{"formula": "K3W4O12", "sg": "Im-3m", "xc": "PET-OMAD-S (machine-learned potential)", "bulk modulus B [GPa]": 217}
{"formula": "InGa2P2As", "sg": "P3m1", "xc": "PBEsol", "bulk modulus B [GPa]": 72}
{"formula": "trigonal Te", "xc": "PBE+D3(BJ)", "bulk modulus B [GPa]": 36, "measured": "bulk modulus 23.3 GPa (298 K)"}
{"formula": "RuIrSi2", "sg": "P21", "xc": "MACE-MPA-0 (machine-learned potential)", "bulk modulus B [GPa]": 281}
{"formula": "GeSi3O8", "sg": "C2", "xc": "PET-OMat-S (machine-learned potential)", "bulk modulus B [GPa]": 16}
{"formula": "Si3Ge5", "sg": "P-43m", "xc": "PBE", "bulk modulus B [GPa]": 71}
{"formula": "pyrochroite MnH2O2", "sg": "P-3m1", "xc": "rev-vdW-DF2", "remark": "not the ground state", "bulk modulus B [GPa]": 52, "measured": "bulk modulus 41 GPa (powder, neutron diffraction under pressure)"}
{"formula": "Au2CuInSn", "sg": "P3m1", "xc": "PET-OMAD-S (machine-learned potential)", "bulk modulus B [GPa]": 91}
{"formula": "CuSrH3", "sg": "Pm-3m", "xc": "PBEsol", "bulk modulus B [GPa]": 76}
{"formula": "Hg3S2Se", "sg": "P3m1", "xc": "MACE-MPA-0+D3(BJ) (machine-learned potential)", "bulk modulus B [GPa]": 51}
{"formula": "CdFe4P4S", "sg": "I4/mmm", "xc": "MACE-MPA-0 (machine-learned potential)", "bulk modulus B [GPa]": 48}
{"formula": "Pb2SiC", "sg": "Cm", "xc": "LDA", "bulk modulus B [GPa]": 71}